DFT results

trigonal ordered Mg₀.₂₅Zn₀.₇₅O (space group P3m1), neutral antisite magnesium on the zinc sublattice (site 1 of 6), calculated in a cell of 48 atoms by PBE+D4 → calculated largest eigenvalue gap in the neighborhood of the Fermi level 1.197 eV, calculated HOMO-LUMO gap 1.197 eV; vs expt.: Mg0.25Zn0.75O (alloy, wurtzite, P63mc): band gap = 3.8 eV (film, 300 K, optical absorption)
tetragonal ordered Sn₀.₂₅Si₀.₇₅ (space group P4̄m2), substitutional bismuth on the tin site, sublattice concentration 1/8 by DFT (PBEsol) → calculated HOMO-LUMO gap 0.000 eV
trigonal ordered WSe₁.₂₅Te₀.₇₅ (space group P3m1) by PBE+D3(BJ) → incompressibility 55 GPa
β-silicon nitride (space group P6₃/m), substitutional carbon on the nitrogen site (site 1 of 2), sublattice concentration 1/16 by r2SCAN meta-GGA → largest on-site spin moment 0.391 Bohr magnetons